First-principles data

ordered Sr0.5Ca0.5SnO3 (P4/mmm, no. 123) by GGA-PBE => electron effective mass m* 0.19 m_0
MoWS4 (P-6m2), +1% biaxial strain in the (0001) plane by GW (G₀W₀@PBE) => theoretical electronic band gap 1.28 eV [expt.: unstrained MoWS4 (alloy, P63/mmc): band gap 1.4 eV (photoluminescence at ambient conditions)]